{"formula": "HfPt2Se6", "sg": "P-3m1", "case": "under an applied pressure of 8 GPa", "xc": "r²SCAN+D3(BJ)", "volume [Å³/atom]": 19.7}
{"formula": "cobalt(IV) oxide (CoO2)", "sg": "R-3m", "xc": "r²SCAN+D3(BJ)", "magnetic moment [μB/atom]": 0.33}
{"formula": "strontium zirconium trioxide (SrZrO3)", "sg": "C2/m", "xc": "r²SCAN+D3(BJ)-ATM", "volume [Å³/atom]": 15.2, "experimental value": "SrZrO3 (Pnma): volume = 13.79 Å³/atom (diffraction)"}
{"formula": "Al2BaIn2Sr", "sg": "P4mm", "xc": "r²SCAN+D3(BJ)+SOC", "density of states within about 0.4 eV of the Fermi level [states/eV per atom]": 0.275}
{"formula": "Ge7Si", "sg": "P-4m2", "case": "-1% uniaxial deformation along [110]", "xc": "HISS", "calculated smallest direct gap [eV]": 1.330, "energy relative to the unstrained cell [meV/atom]": 0.825, "uniaxial stress, positive in tension [GPa]": -1.198}
{"formula": "Ag2CaSe2", "sg": "P-3m1", "xc": "rSCAN", "remark": "doubtful: it includes the strain energy of another functional's geometry", "formation energy [eV/atom]": -0.97}
{"formula": "BGaP2", "sg": "R3m", "case": "(0001)-plane biaxial strain: +1%", "xc": "DFT-PBEsol", "volume [Å³/atom]": 15.9}
{"formula": "AlInN3Sc", "sg": "P3m1", "case": "under an applied pressure of 8 GPa", "xc": "DFT-HSE06", "calculated band gap [eV]": 2.89}